DFT results

Q: What does SevenNet-0 (machine-learned potential) give for K3CuCr2O8 [P-3m1, No. 164] (remark: without LO-TO splitting)?
A: The highest optical phonon frequency at Γ is 960 cm^-1.

As measured, HfO2 (phase not stated) has a band gap of 5.68 eV.
Q: What does HSE06@PBE give for HfO2 [P42/nmc, No. 137]?
A: The calculated bandgap is 6.5 eV.

Task: estimate the PBE result for CsV2PtAu [P21/c, No. 14].
Answer: largest local spin magnetic moment μ_spin 2.300 μB

Q: What does LDA give for MoWP2I2 [P-6m2]?
A: The near-Fermi-level density of states (DOS, window half-width ≈ 0.2 eV) is 0.655 states/eV per atom.

Q: What does PBE give for AgCuAs2S2 [Pmn21]?
A: The average volume per atom is 22 Å³/atom.

Task: estimate the PBEsol result for GaAlAsSb [R3m, No. 160].
Answer: E_f -0.2 eV per atom

Q: What does PBEsol give for GaZn [P-6m2, No. 187] (remark: without LO-TO splitting)?
A: The highest optical phonon frequency at Γ is 135 cm^-1.

In the lab, unstrained CuAlO2 (R-3m) shows an electronic permittivity of 3.6 (single crystal, along c, refractive index from interference fringes).
Task: estimate the PBEsol result for delafossite CuAlO2 [R-3m, No. 166] (-1.6% biaxial strain in the (0001) plane).
Answer: lowest Γ-point phonon frequency excluding acoustic modes (imaginary reported as negative) 149.9 cm^-1, direction-averaged optical dielectric constant 5.767, direction-averaged n(0) 2.401 and refractive index difference ne − no -0.361

Task: estimate the MACE-MPA-0+D3(BJ) (machine-learned potential) result for La2YCu3O6 [C2/m, No. 12].
Answer: Hill shear modulus 32.53 GPa, E_Hill 88.80 GPa, Voigt-Reuss-Hill Poisson ratio ν_VRH 0.365, polycrystalline P-wave velocity 5.387 km s⁻¹, isotropic aggregate VS 2.484 km s⁻¹ and Debye temperature from elastic wave velocities 323.1 K

Task: estimate the SevenNet-l3i5 (machine-learned potential) result for LaNiAl2 [Cmmm] (-0.75% biaxial strain in the (001) plane).
Answer: average volume per atom 20 Å³/atom

Task: estimate the optB86b-vdW result for SnAl7 [P4/mmm, No. 123] (remark: doubtful).
Answer: near-Fermi-level density of states (DOS, window half-width ≈ 0.2 eV) 0.393 states/eV per atom

Task: estimate the GW (G₀W₀@LDA) result for PbTiO3 [Pm-3m, No. 221] (on the lattice of PbZrO3).
Answer: calculated Eg^dir 2.715 eV